First-principles data

monoclinic Bi4CdCaO12 (Pm, no. 6) by r2SCAN meta-GGA -> mean distance from Ca to its 6 nearest neighbours 2.373 Å, mean distance from Cd to its 6 nearest neighbours 2.356 Å
orthorhombic SnHf3O8 (Immm, no. 71), aluminum on the hafnium site (site 1 of 2), substituted fraction x = 1/6 by r2SCAN meta-GGA -> lattice constant a 6.342 Å, lattice constant b 6.726 Å, lattice constant c 6.759 Å, mean distance from the doped site to its 6 nearest neighbours 1.965 Å, change in volume per atom -2.786 %
MgZnCl4 (P2/m) by PBE+D3(BJ) -> volume 22 Å³/atom
trigonal Ga3In3As5Sb (P3m1, no. 156), neutral gallium vacancy (site 1 of 3), vs. pure elements, 36 atoms/cell by PET-OMat-S (machine-learned potential) -> defect formation energy 2.8 eV
monoclinic AlGa3N4 (Pm, no. 6) by DFT (PBE) -> mean distance from Ga to its 4 nearest neighbours 1.969 Å
monoclinic MoNbTaSi6 (P2, no. 3) by DFT-LDA -> density of states within about 0.4 eV of the Fermi level 0.319 states/eV per atom
orthorhombic Hg2Rb(100) surface (Imma, no. 74), 5.3 Å thin film by DFT (PBE) -> surface energy 0.4 J/m2
MgSb2 (P21/m), (100) surface, 9.1 Å film by DFT (PBEsol) -> density of states within about 0.2 eV of the Fermi level 0.442 states/eV per atom
tetragonal AgTe2Se(100) surface (I4/mmm, no. 139), 5.8 Å thin film by DFT (PBE) -> mean distance to the nearest neighbour 2.727 Å, distance between the film's outermost nuclei 3.562 Å, shortest distance between two atoms 2.604 Å
monoclinic ZnMgO2(010) surface (C2/m, no. 12), 4.6 Å thin film by DFT (PBE) -> calculated smallest direct gap 0.244 eV; vs experiment: ZnMgO2 (alloy, P63mc): band gap 4.5 eV (film)
orthorhombic SnPb4S3Te2 (Fmm2, no. 42), bromine on the sulfur site (site 1 of 3), substituted fraction x = 1/9 by r2SCAN meta-GGA -> lattice constant a 6.224 Å, lattice constant b 6.247 Å, lattice constant c 31.05 Å, mean distance from the doped site to its 6 nearest neighbours 3.257 Å, change in volume per atom 2.083 %
Al3InGa2As6 (P1) by LAK (remark: doubtful: it includes the strain energy of another functional's geometry) -> energy of formation -0.5 eV/atom